Computed values

crystal & symmetry & case & functional & remark & result & experiment \\
\hline
FeCoPt4Ni2 & Pmmm & 1 + 1 superlattice & EAM (force field) & - & atomic volume 12.7 A^3/atom & - \\
HfTiH$_{4}$ & P4/nmm & 2 + 2 superlattice & MACE-MPA-0 (machine-learned potential) & doubtful: it relaxed to a cell whose proportions differ from the given one's by over 8% & bulk modulus K 168 GPa & - \\
MoTe$_{2}$ & - & atomically thin sheet, two layers, turned 180°, Te over a hollow & rev-vdW-DF2 & - & interlayer binding energy of the bilayer 0.299 J/m² & - \\
MgCdSi$_{2}$As$_{4}$ & I$\bar{4}$ & - & MACE-MPA-0 (machine-learned potential) & - & enthalpy of formation -0.22 eV atom⁻¹ & - \\
ceria (CeO$_{2}$) & - & - & GGA-PBEsol & doubtful & effective mass of electrons 3.31 m0 & - \\
WMoSe$_{2}$S$_{2}$ & P$\bar{6}$m2 & 2 + 2 superlattice & PBE0 & - & calculated electronic band gap 1.79 eV & WMoSe2S2 (alloy, P63/mmc): optical gap 1.74 eV (nanostructure, UV-Vis absorbance) \\
PbCl$_{2}$ & - & atomically thin sheet, two layers, parallel, Cl over a deeper Cl & DFT-LDA & - & IP 7.12 eV & - \\
ScTlSe$_{2}$ & R$\bar{3}$m & - & GW (G0W0@PBEsol) & - & calculated electronic band gap 0.96 eV & - \\
WTe$_{2}$ & - & atomically thin sheet, two layers, turned 180°, Te over Te & rev-vdW-DF2 & - & IP 4.92 eV & - \\
PtSe$_{2}$ & - & atomically thin sheet, two layers, parallel, Se over Pt & PBE+D3(BJ) & - & interlayer binding energy of the bilayer 0.443 J/m² & - \\
LaYO$_{3}$ & P3m1 & 1 + 1 superlattice & DFT-LDA & - & relative permittivity ε$_{r}$ (electronic contribution, averaged over directions) 4.689; directionally averaged long-wavelength refractive index 2.165; optical birefringence (extraordinary minus ordinary) -0.038 & - \\
ScSbSeTe$_{2}$ & - & atomically thin sheet & DFT-LDA & doubtful & IP 5.86 eV & - \\
kesterite Cu$_{2}$ZnSnSe$_{4}$ & - & - & GGA-PBEsol & - & atomic volume 22.7 A^3/atom & Cu2ZnSnSe4 (I-42m): volume 22.93 Å³/atom (diffraction) \\
Ag$_{2}$PdSn & Pmn2$_{1}$ & - & GGA-PBEsol & - & density of states within about 0.4 eV of the Fermi energy 0.352 states/eV per atom & - \\
Bi$_{2}$Te$_{3}$ & - & atomically thin sheet, two layers, turned 180°, Te over a deeper Te & HSE & doubtful & electron affinity 4.23 eV & - \\
Pt6SbAs & I4mm & 1 + 1 superlattice & GGA-PBE & - & mass density 16.90 g/cc; mean distance to the closest neighbouring atom 2.716 angstrom; lattice parameter along the a axis 3.968 angstrom; c-axis length 17.07 angstrom; average distance between Sb and its 12 nearest neighbours 2.883 angstrom; average distance between As and its 12 nearest neighbours 2.909 angstrom & - \\
MnCoCuAl & P4mm & - & GGA-PBE & not the ground state & density of states within about 0.4 eV of the Fermi energy 0.545 states/eV per atom; near-E$_{F}$ spin polarization -4.57 %; maximum site-projected spin moment 3.296 Bohr magnetons & - \\
HgPbMg2Se4 & P3m1 & 1 + 1 superlattice & r²SCAN & - & mass density 5.346 g/cc; mean distance to the closest neighbouring atom 2.640 angstrom; lattice parameter along the a axis 4.301 angstrom; c-axis length 14.97 angstrom; average distance between Hg and its 4 nearest neighbours 2.668 angstrom; average distance between Pb and its 4 nearest neighbours 2.954 angstrom & - \\
Zn2PBr & - & sheet, two layers, turned 180°, Br over P & PBE+D3(BJ) & doubtful & IP 4.28 eV & - \\
HfNb$_{2}$TiSi$_{8}$ & Amm2 & - & GGA-PBEsol & - & density of states within about 0.4 eV of the Fermi energy 0.409 states/eV per atom & - \\
Bi1 Ge1 Sb1 Te4 & - & 2D slab, parallel-stacked bilayer, Te on top of Ge & r2SCAN+rVV10 & doubtful & electron affinity 5.23 eV & - \\
Sc$_{2}$TaNbO$_{8}$ & Cmmm & 1 + 1 superlattice & RPBE & doubtful: it includes the strain energy of another functional's geometry & enthalpy of formation -2.93 eV atom⁻¹ & - \\
ZrTe$_{2}$ & - & atomically thin sheet, two layers, turned 180°, Te over Te & r²SCAN & - & density of states within about 0.2 eV of the Fermi energy 0.252 states/eV per atom & - \\
H$_{2}$CaCdO$_{2}$Cl$_{2}$ & P3m1 & 1 + 1 superlattice & SevenNet-0 (machine-learned potential) & - & bulk modulus K 26 GPa & - \\
AlGaN$_{2}$ & P3m1 & 4 + 4 superlattice & GGA-PBEsol & - & mass density 4.738 g/cc; mean distance to the closest neighbouring atom 1.913 angstrom; lattice parameter along the a axis 3.149 angstrom; c-axis length 20.36 angstrom; average distance between Ga and its 4 nearest neighbours 1.938 angstrom; average distance between Al and its 4 nearest neighbours 1.906 angstrom & - \\
GaTe & - & atomically thin sheet, two layers, turned 180°, Te over Ga & HSE06@PBE & - & calculated lowest direct band-gap energy E$_{dir}$ 1.947 eV & - \\
InScSTe$_{2}$ & - & atomically thin sheet, two layers, parallel, S over In & PBE+D3(BJ) & - & lattice parameter along the a axis 4.053 angstrom; mean distance to the closest neighbouring atom 2.750 angstrom; vertical height h between the lowest and highest atoms 16.02 angstrom; vertical separation of the two layer centers 9.480 angstrom & - \\
CdCl$_{2}$ & - & atomically thin sheet, two layers, parallel, Cl over Cl & HSE06@PBE & - & calculated electronic band gap 5.15 eV & - \\
Y3GaC & Pm-3m & - & SevenNet-l3i5 (machine-learned potential) & - & atomic volume 23.1 A^3/atom & - \\
Na$_{6}$ZnSn$_{2}$ & C2/m & - & SevenNet-l3i5 (machine-learned potential) & - & atomic volume 29.1 A^3/atom & volume 28.26 Å³/atom (293 K, diffraction) \\
InTe & - & atomically thin sheet & DFT-LDA & - & electron affinity 3.82 eV & - \\
MoSTe & - & atomically thin sheet, two layers, turned 180°, Te over S & PBE+D3(BJ) & - & interlayer binding energy of the bilayer 0.384 J/m² & - \\